DFT results

According to DFT (PBEsol), neutral interstitial oxygen in tetragonal NaH (I4/mmm) (32-atom supercell at +1% equibiaxial strain parallel to (001), H-rich growth conditions) (remark: doubtful: it includes the strain energy of another functional's geometry) has a formation energy of -3.45 eV.

At the DFT (PBEsol) level, silver substituting for gold in rhombohedral PdAu (R-3m) (biaxially strained by +0.8% in the (0001) plane ({111} in cubic notation), 25% replaced by silver) shows a lattice constant a of 2.840 Å, a lattice constant c of 13.56 Å, a mean distance from the doped site to its 12 nearest neighbours of 2.816 Å and a change in volume per atom of -0.433 %.

At the PBE+D3(BJ) level, a sheet of NiBr2 (R-3m) (4 layers) shows a theoretical band gap of 0.63 eV. In experiments on NiBr2 (R-3m), the band gap is 3.4 eV (film, 1 layer, 6 K, constant-current STS).

At the PBE+rVV10L level, rhombohedral TiIn<sub>3</sub>O<sub>6</sub> (R3) (remark: doubtful: it includes the strain energy of another functional's geometry) shows a formation energy of -1.94 eV/atom.